First-principles data

## Rb<sub>3</sub>NbS<sub>4</sub> [Pnma]
HSE06 results
calculated least direct gap: 3.42 eV
calculated band gap with spin-orbit coupling: 3.42 eV

## orthorhombic K3LuP2 [No. 72]
r2SCAN+rVV10 results
calculated least direct gap: 1.46 eV

## Tl<sub>3</sub>V<sub>5</sub>O<sub>14</sub> [P31m]
HSE06 results
calculated least direct gap: 2.94 eV
calculated band gap with spin-orbit coupling: 2.90 eV
calculated least direct gap with spin-orbit coupling: 2.92 eV

## CaCuF<sub>4</sub> [Pnc2]
HSE06 results
calculated least direct gap: 3.98 eV

## SrCa3N2I2 [P3m1]
HSE06 results
calculated least direct gap: 3.30 eV
calculated band gap with spin-orbit coupling: 3.15 eV
calculated least direct gap with spin-orbit coupling: 3.15 eV

## LiSeBr<sub>4</sub> [P-1]
HSE06 results
calculated least direct gap: 1.12 eV

## Cs<sub>2</sub>TlCoF<sub>6</sub> [Immm]
HSE06 results
calculated least direct gap: 2.67 eV
calculated band gap with spin-orbit coupling: 2.64 eV

## CuMg3Sn2S8 [Imm2]
HSE06 results
calculated least direct gap: 0.11 eV

## strontium amide [I4<sub>1</sub>/amd]
GW (G0W0 from r2SCAN) results
calculated least direct gap: 5.37 eV
quasiparticle weight at valence top: 0.79
quasiparticle weight at conduction bottom: 0.86
calculated band gap with spin-orbit coupling: 5.22 eV
calculated least direct gap with spin-orbit coupling: 5.35 eV

## Fr3BrF2 [Immm]
HSE06 results
calculated least direct gap: 5.17 eV
calculated band gap with spin-orbit coupling: 4.95 eV
calculated least direct gap with spin-orbit coupling: 4.96 eV

## CsGdTe2 [P63/mmc]
HSE06 results
calculated least direct gap: 1.98 eV
calculated band gap with spin-orbit coupling: 1.72 eV

## C30H30Dy2N2O16 [P-1]
HSE06 results
remark: 4f levels left out
calculated least direct gap: 4.41 eV

## C11H16O8 [P21]
HSE06 results
calculated least direct gap: 4.20 eV
calculated band gap with spin-orbit coupling: 4.20 eV

## calcium scandate [Pnma]
GW (G0W0 from r2SCAN) results
calculated least direct gap: 6.08 eV
quasiparticle weight at valence top: 0.77
quasiparticle weight at conduction bottom: 0.81

## KTP-type RbSc(AsO<sub>4</sub>)F
HSE06 results
calculated least direct gap: 6.31 eV
calculated band gap with spin-orbit coupling: 6.28 eV

## Rb<sub>2</sub>ZrTiS<sub>5</sub> [Cmc2<sub>1</sub>]
HSE06 results
calculated least direct gap: 2.70 eV
calculated band gap with spin-orbit coupling: 2.58 eV

## FePaOsO6 [C2/c]
HSE06 results
calculated least direct gap: 2.53 eV

## Cs<sub>2</sub>YAcS<sub>4</sub> [P2/m]
HSE06 results
calculated least direct gap: 3.24 eV
calculated band gap with spin-orbit coupling: 3.17 eV
calculated least direct gap with spin-orbit coupling: 3.17 eV

## RuMo<sub>2</sub>Se<sub>4</sub> [P-1]
r²SCAN results
calculated least direct gap: 0.59 eV
lab value: RuMo2Se4 (Chevrel phase, R-3): band gap = 1.3 eV

## C<sub>9</sub>H<sub>13</sub>Cl<sub>2</sub>CuN<sub>3</sub> [P-1]
r2SCAN+rVV10 results
calculated least direct gap: 1.69 eV

## NaNiAlF<sub>6</sub> [P4<sub>2</sub>nm]
HSE06 results
calculated least direct gap: 6.54 eV

## PbPdF4 [I4/mcm]
HSE06 results
calculated least direct gap: 3.38 eV
calculated band gap with spin-orbit coupling: 2.87 eV
calculated least direct gap with spin-orbit coupling: 3.19 eV

## CdHCl<sub>3</sub> [P2<sub>1</sub>/m]
HSE06 results
calculated least direct gap: 5.15 eV
calculated band gap with spin-orbit coupling: 5.04 eV

## rhombohedral NaIn2UCl6 [No. 146]
HSE06 results
calculated least direct gap: 2.70 eV

## TlAgCa2Cl6 [R3]
r2SCAN+rVV10 results
calculated least direct gap: 4.22 eV
calculated band gap with spin-orbit coupling: 3.92 eV

## SnP<sub>2</sub>Se<sub>3</sub>S<sub>3</sub> [R3]
HSE06 results
calculated least direct gap: 1.68 eV
calculated band gap with spin-orbit coupling: 1.51 eV
calculated least direct gap with spin-orbit coupling: 1.56 eV

## C13H15BrNO5Re [P-1]
HSE06 results
calculated least direct gap: 3.91 eV
calculated band gap with spin-orbit coupling: 3.72 eV
calculated least direct gap with spin-orbit coupling: 3.77 eV

## Ni<sub>3</sub>OF<sub>5</sub> [P1]
r2SCAN+U results
calculated least direct gap: 1.36 eV

## Rb<sub>6</sub>Te<sub>2</sub>O<sub>9</sub> [C2/c]
HSE06 results
calculated least direct gap: 2.77 eV
calculated band gap with spin-orbit coupling: 2.77 eV
calculated least direct gap with spin-orbit coupling: 2.77 eV

## elpasolite cesium lithium yttrium chloride
HSE06 results
calculated least direct gap: 6.33 eV
calculated band gap with spin-orbit coupling: 6.29 eV
lab value: band gap = 7.5 eV (estimate from optical spectroscopy)

## cubic Cl6Cs2NaSb
HSE06 results
calculated least direct gap: 4.08 eV
calculated band gap with spin-orbit coupling: 3.79 eV
calculated least direct gap with spin-orbit coupling: 3.99 eV

## KPdZrF<sub>7</sub> [Pnna]
HSE06 results
calculated least direct gap: 4.05 eV